Computed values

r2SCAN+U run on LiBaCuF₆ (space group P312) finished: computed band-gap energy = 2.5 eV
HSE run on NaIrS₂ (space group R3̄m) finished: computed band-gap energy = 2.2 eV
HSE run on silicon diselenide (space group Pna2₁) finished: computed band-gap energy = 3.2 eV [lab value: SiSe2 (phase not stated): band gap 2.4 eV]
HSE run on GeW₈Se₇S₈ (space group P3m1) finished: computed band-gap energy = 0.1 eV
evGW0 run on Ge₃I₄Br₂ (space group C2/m) finished: computed band-gap energy = 3.0 eV
r²SCAN run on BaY4AcO8 (space group Pmn21) finished: computed band-gap energy = 0.0 eV
HSE run on GdGe₂₆Si₂₆P (space group R3m) finished: computed band-gap energy = 0.8 eV
r²SCAN run on CoSbS₃ (space group Pnma) finished: computed band-gap energy = 0.5 eV
r2SCAN+rVV10 run on Mg2HgZn2Se5 (space group I-4m2) finished: computed band-gap energy = 1.4 eV
HSE run on Li₅AlH₂F₆ (space group P4₃32) finished: computed band-gap energy = 6.6 eV
r2SCAN+rVV10 run on 2H-molybdenum ditelluride finished: computed band-gap energy = 1.0 eV [lab value: band gap 0.83 eV (2H hexagonal)]
HSE run on Ge₄TeSe₃ (space group R3m) finished: computed band-gap energy = 0.4 eV
HSE run on CaN4 (space group Cmmm) finished: computed band-gap energy = 0.0 eV
r2SCAN+U+rVV10 run on Ti₂GeMo(PO₄)₆ (space group R3) finished: computed band-gap energy = 2.3 eV
r2SCAN+rVV10 run on Lu₅Bi₃S₁₂ (space group C2) finished: computed band-gap energy = 2.5 eV
G0W0 with spin-orbit coupling run on Sn₂TeI₂ (space group R3̄m) finished: computed band-gap energy = 1.2 eV
HSE run on La₁₀Mg₄Sn₅O₃₀ (space group P1̄) finished: computed band-gap energy = 1.5 eV
r2SCAN+U run on Ba₂CoSbO₆ (space group C2/m) finished: computed band-gap energy = 1.4 eV
G0W0 with spin-orbit coupling run on chalcopyrite InAlAs₂ finished: computed band-gap energy = 1.6 eV
DD-r2SCANH with spin-orbit coupling run on cadmium selenide (space group Pa3̄) finished: computed band-gap energy = 0.9 eV [lab value: CdSe (P63mc): band gap 1.75 eV (298 K)]
HSE run on TlTaO₄ (space group P2/c) finished: computed band-gap energy = 3.8 eV
HSE run on Lu2WO6 (space group P321) finished: computed band-gap energy = 4.6 eV
r2SCAN+rVV10 run on RbY2AsTe2 (space group P-3m1) finished: computed band-gap energy = 0.6 eV
HSE run on GdBi₁₅Te₁₅Se₁₆S (space group P1) finished: computed band-gap energy = 0.4 eV